First-principles data

| Crystal | Symmetry | Case | lab value | Method | Result |
|---|---|---|---|---|---|
| monoclinic As3Ca2 | P2/c, monoclinic | (20-3) slab | - | r2SCAN | specific surface energy 0.60 J m⁻² |
| tetragonal Hf4NbSn3 | I4/mcm, tetragonal | - | - | r2SCAN | mean atomic volume 21.2 Å^3/atom |
| orthorhombic perovskite strontium zirconate | Pnma, orthorhombic | - | formation enthalpy -1768 kJ/mol (orthorhombic perovskite, powder, 298.15 K, emf third-law analysis combined with binary oxide data) | r2SCAN | formation energy per atom -3.60 eV per atom |
| ScAlCO | P63mc | - | ScAlCO (R-3m): volume 11.55 Å³/atom (293 K, diffraction) | AFQMC on the volume (with the RPA's size correction) | AFQMC bulk modulus 190 GPa; equilibrium volume V_0 from auxiliary-field QMC 11.60 Å^3/atom; volume correction ΔV/V from AFQMC 0.0 % |
| monoclinic LiO3PbRb | P2_1/m, monoclinic | - | - | r²SCAN+rVV10 | mean atomic volume 15.3 Å^3/atom |
| Bi2InSe4I | Cmcm | - | - | HSE06 | theoretical band gap E_g 1.77 eV |
| tetragonal AlPSi2 | I-42d, tetragonal | (101) slab | - | r2SCAN | specific surface energy 1.04 J m⁻² |
| orthorhombic thulium manganite (TmMnO3) | Pnma, orthorhombic | - | - | r²SCAN+U | formation energy per atom -3.10 eV per atom |
| tetragonal MnO4V2 | I4_1/amd, tetragonal | - | - | r2SCAN | theoretical lowest direct bandgap 0.52 eV |
| GeTe2 | I-42d | (101) surface | - | r²SCAN+rVV10 | specific surface energy 0.33 J m⁻² |
| orthorhombic Ag3Ga5Sr2 | Ibam, orthorhombic | - | - | r2SCAN | modulus of elasticity in shear 23 GPa; Young modulus 60 GPa |
| rhombohedral O6VY3 | R-3, rhombohedral | - | - | r2SCAN | mean atomic volume 13.6 Å^3/atom |
| tetragonal Ag2CuS4Sb | I-4, tetragonal | - | - | HSE06 with spin-orbit coupling | theoretical band gap E_g 0.87 eV |
| hexagonal Co3FeNi3 | P6_3/m, hexagonal | - | - | r2SCAN | maximum local magnetic moment 2.98 μB; saturation magnetization 1.58 T; magnitude of the spin polarization at the Fermi level 54 %; energy of the lowest non-ferromagnetic order relative to the ferromagnetic state 97 meV per magnetic atom |
| spinel iron orthogermanate | - | - | optical gap 2.3 eV (spinel, single crystal, approximate, optical absorption edge) | PBEsol+DMFT at 600 K, paramagnetic | maximum DMFT instantaneous local moment √⟨m_z²⟩ 3.88 μB; maximum persistent local moment μ_loc (one Cartesian component, paramagnetic DMFT) 3.86 μB; paramagnetic DFT+DMFT gap 1.8 eV |
| tetragonal BeGeLi2Se4 | I-4, tetragonal | - | - | r2SCAN | bulk modulus B_0 42 GPa |
| arsenolite (As4O6) | Fd-3m | - | band gap 4.0 eV (senarmontite type) | HSE06 | theoretical band gap E_g 5.39 eV |
| orthorhombic O5Ti2V | Cmcm, orthorhombic | - | - | r²SCAN+U | total magnetic moment per atom 0.38 Bohr magnetons per atom |
| Ruddlesden-Popper Ba2SnO4 | I4/mmm | - | volume 16.17 Å³/atom (diffraction) | r2SCAN | mean atomic volume 16.4 Å^3/atom |
| orthorhombic CoSiV | Pnma, orthorhombic | - | - | r2SCAN | modulus of elasticity in shear 122 GPa; Young modulus 302 GPa |
| hexagonal GaNi3Ta2 | P6_3/mmc, hexagonal | (10-12) slab | - | r2SCAN | specific surface energy 2.56 J m⁻² |
| cubic Ti3V | Fm-3m, cubic | - | - | r2SCAN | total magnetic moment per atom 0.07 Bohr magnetons per atom |
| hexagonal Bi5RbTi3 | P6/mmm, hexagonal | treated as non-magnetic | - | r²SCAN+rVV10 | formation energy per atom -0.36 eV per atom |
| scheelite hafnium germanate | - | - | - | r2SCAN | total magnetic moment per atom 0.00 Bohr magnetons per atom |
| monoclinic sodium yttrium oxide (NaYO2) | C2/c, monoclinic | (001) slab | - | r2SCAN | ionization potential (IP) 4.45 eV |
| α-copper(II) orthovanadate | P-1, triclinic | - | density 4.5 g/cm³ (mcbirneyite, calculated from X-ray cell) | r²SCAN+rVV10 | calculated density 4.62 g/cm^3; E_compound − E_competing phases 10 meV atom⁻¹; atomisation energy per atom 5.20 eV per atom |
| orthorhombic IrMn5 | Cmmm, orthorhombic | (021) slab | - | r2SCAN | electron work function 3.80 eV |
| 2H-silicon carbide | - | - | SiC (3C, F-43m): formation enthalpy -62.7 kJ/mol (298 K); SiC (phase not stated): cohesive energy 1227 kJ/mol (0 K) | the RPA on formation and cohesion (on r²SCAN's orbitals) | ACFDT-RPA formation energy -0.35 eV per atom; cohesive energy in the random-phase approximation 6.13 eV per atom |
| chalcopyrite copper aluminum disulfide | - | - | - | r²SCAN+rVV10 | total magnetic moment per atom 0.00 Bohr magnetons per atom |
| orthorhombic Hf2NTi | Immm, orthorhombic | - | - | r2SCAN | formation energy per atom -1.02 eV per atom |
| trigonal AlLaSi2 | P-3m1, trigonal | - | - | derived from the RPA on the volume (on r²SCAN's orbitals) | ρ_RPA 4.276 g/cm^3 |
| trigonal CF2O3S2 | P3_121, trigonal | (01-13) slab | - | r²SCAN+D4 | ionization potential (IP) 6.67 eV |